First-principles data

crystal	space group	system	theory	cell volume per atom [Å3/atom]	experiment
rock-salt strontium oxide	Fm-3m	(110) biaxial strain, ε = +1.2%	r²SCAN	17.6	unstrained SrO (Fm-3m): volume = 14.99 Å³/atom (diffraction)
monoclinic Ba2AgAuO4	C2/m	-	LDA	16.9	-